Computed values

Cd₃S₂Se₂Zn (space group No. 6) by PBE → enthalpy of formation -0.63 eV atom⁻¹
Ag₃CuSn₄ (space group No. 164) by PBEsol (remark: without LO-TO splitting) → maximum zone-center phonon frequency (no LO-TO splitting) 227 cm^-1
BiHgMg (space group No. 216) by r2SCAN+D3(BJ) (remark: without LO-TO splitting) → maximum zone-center phonon frequency (no LO-TO splitting) 129 cm^-1
Zr10SiAsSb6 (space group P-31m), +1% uniaxial strain along [0001] by LDA → average Poisson strain -0.235 %
tetradymite-type Sb₂SeTe₂ (space group No. 166), +0.8% biaxial strain in the (0001) plane by HSE06 → computed E_g 0.00 eV [experimental value: unstrained Sb2SeTe2 (R-3m): band gap = 0.34 eV (296 K, optical transmission)]
BiO₆PbSb (space group No. 149) by PBE (remark: without LO-TO splitting) → maximum zone-center phonon frequency (no LO-TO splitting) 557 cm^-1
C15 HfV₂, +2% biaxial strain in the (001) plane by PBEsol → V/N 15.8 Å^3/atom [experimental value: unstrained HfV2 (Fd-3m): volume = 16.80 Å³/atom (diffraction)]
hcp Mg (space group P63/mmc) by vdW-DF-cx → lowest optical phonon frequency at Γ (imaginary shown as negative) 154.4 cm^-1
BiSbTe3 (space group R3m) by r2SCAN+rVV10 → V/N 34.0 Å^3/atom
Ni₂Pt (space group No. 139), +1.6% uniaxial strain along [110], other dimensions held by MEAM (force field) (remark: doubtful: it relaxed to a cell whose proportions differ from the given one's by over 8%) → elastic strain energy 2.674 meV per atom, uniaxial stress (tension positive) 4.210 GPa
Li3Ag3Sn2 (space group Pmm2), -1% biaxial strain in the (001) plane by PBEsol → largest Li–ligand distance in the first coordination shell 2.968 Å, relative change in the (001) interplanar spacing 0.967 %
chalcopyrite-type LiN₂P, -1.5% biaxial strain in the (001) plane, other dimensions held by PBE → lowest optical phonon frequency at Γ (imaginary shown as negative) 338.3 cm^-1
L10 NiPt, at 8 GPa by MEAM (force field) → V/N 12.6 Å^3/atom
anatase TiO2 (space group I41/amd) by LDA → V/N 11.1 Å^3/atom [experimental value: volume = 11.37 Å³/atom (298 K, diffraction)]
C₂Si₂SnV (space group No. 156) by PBEsol (remark: doubtful) → spin polarization near the Fermi level 61.10 %
NbZrO4 (space group P-4m2), -1.5% biaxial strain in the (110) plane, other dimensions held by LAK → D(E) averaged from about 0.2 eV below to about 0.2 eV above E_F 0.661 states/eV per atom